Simulation summary

We ran PBE+D3 on C15 NbCr2 (Fd-3m) and found that its mean atomic volume is 14 Å³/atom. In experiments on it, the volume is 14.13 Å³/atom (diffraction).
We ran PBE on barium nickel tetrafluoride (#36) and found that its mean atomic volume is 15 Å³/atom. In the lab, it shows a volume of 14.59 Å³/atom (296 K, diffraction).